With r²SCAN, we obtain for Mg2Cd6S3Se5 in #8 (-2% (001) biaxial strain) an a-axis lattice constant of 27.95 Å, a b lattice parameter of 4.161 Å, a cell parameter along the c axis of 7.495 Å, a ρ_calc of 4.771 g/cm3, a nearest-neighbor distance averaged over all atoms of 2.541 Å and a minimum distance from S to its nearest neighbors of 2.424 Å.
With PBEsol, we obtain for C14 HfFe2 a magnetic moment per atom of 0.92 μ_B/atom. In the lab, HfFe2 (Fd-3m) shows a saturation moment per atom of 1.12 μB (4.2 K, saturation magnetization).
With MACE-MPA-0 (machine-learned potential), we obtain for Ni4TiSiO8 in #216 a wavenumber of the lowest-lying optical phonon at the Brillouin zone centre (negative if imaginary) of 139.2 1/cm.
Calculations on gallium scandium indium nitride (GaScInN3) in #44 with PBEsol (remark: without LO-TO splitting) yield a highest phonon wavenumber at q = 0 (without LO–TO splitting) of 573 1/cm.